First-principles data

tetragonal Ag3PS4 (space group I-42m, tetragonal)
functional: DFT-r2SCAN
calculated smallest direct gap: 1.731 eV
experiment: Ag3PS4 (Pmn21): band gap = 2.43 eV (powder, diffuse reflectance)

trigonal PdRb2C2 (space group P-3m1, trigonal), in the K2PdC2 lattice
functional: DFT-HSE06
calculated smallest direct gap: 2.605 eV

CdZnTe2 (space group P3m1)
functional: HSE06@PBE
calculated smallest direct gap: 1.533 eV

trigonal Se (space group P3221), -1.6% biaxial strain in the (10-10) plane
functional: DFT-HSE06
calculated smallest direct gap: 1.289 eV
experiment: unstrained Se (P3221): smallest direct gap = 1.95 eV (at an unstated temperature)

double perovskite MoZnBa2O6
functional: DFT-PBE
calculated smallest direct gap: 2.333 eV

monoclinic Sn2Hf2S7Se (space group Cm, monoclinic), under uniaxial strain of +3% in the [001] direction, other dimensions fixed
functional: DFT-PBE
remark: doubtful: the gap is so narrow that the bands may be crossed or inverted
calculated smallest direct gap: 0.054 eV

tetragonal HgCu2SiSe4 (space group I-4, tetragonal), at a pressure of 4 GPa
functional: PBE0
calculated smallest direct gap: 2.071 eV

GeSe2, two-dimensional crystal, strained +3.2% along both in-plane axes
functional: revTPSS
remark: doubtful: the gap is so narrow that the bands may be crossed or inverted
calculated smallest direct gap: 0.523 eV